When YNiAl (space group P6̄2m, hexagonal) is calculated with DFT-PBE, the average volume per atom is 18.3 Å3/atom.

Measurements on AuGa (Pnma) find a volume of 17.14 Å³/atom (diffraction). We ran PET-OMat-S (machine-learned potential) on AuGa (space group Pnma) (remark: doubtful: it relaxed to a cell whose proportions differ from the given one's by over 8%) and found that its average volume per atom is 18.4 Å3/atom.